Ni2AgSn (Fm-3m) (+2.4% biaxial strain in the (111) plane, other dimensions held) was studied in optB88-vdW, where its calculated Eg equals 0.00 eV.
Within PBEsol, MgF2 (No. 74) is found to have a calculated Eg of 6.53 eV. As measured, MgF2 (P42/mnm) has a band gap of 12.4 eV (reflectance).